Computed values

Compound, Space group, experiment, Functional, Result
Cl₃GeRb, R3c, "Cl3GeRb (P21/m): optical gap 3.9 eV (powder, UV-visible absorption edge)", HSE06 hybrid DFT, calculated E_gap 2.69 eV
LiTaWO6, Immm, -, r2SCAN meta-GGA, calculated E_gap 1.57 eV
F₁₃Mo₅O₂, Cmmm, -, r2SCAN meta-GGA, mass density 3.85 g cm⁻³; ΔE vs. competing phases 34 meV atom⁻¹; atomisation energy per atom 4.78 eV per atom; density of states at the Fermi energy 0.17 per eV per atom
LiTeTl, P6₃/mmc, -, r²SCAN+rVV10, E_f -0.69 eV per atom
LiPS₄Zn, P4̄2c, "LiPS4Zn (I-4): band gap 3.38 eV (powder, optical gap)", HSE06 hybrid DFT, calculated E_gap 3.72 eV
Ba2ZnAlSi2, P-6m2, -, r2SCAN meta-GGA, net spin moment 0.00 μB/atom
AlTi₂, P6₃/mmc, -, r2SCAN meta-GGA, net spin moment 0.00 μB/atom
FeCrO4, I-4, -, r2SCAN meta-GGA, E_f -1.71 eV per atom
cubic BaO₃Zr, -, -, the RPA on formation and cohesion (on PBEsol's orbitals), cohesive energy E_coh from ACFDT-RPA 6.54 eV per atom
Li₄Na₂S₃, P4/nmm, -, r²SCAN+rVV10, average volume per atom 16.5 Å³/atom
K₂NiO₆Se₂, R3̄m, -, r2SCAN meta-GGA, average volume per atom 14.6 Å³/atom
GeSe·2H₂O, Cmc2₁, -, r²SCAN+D4, average volume per atom 11.6 Å³/atom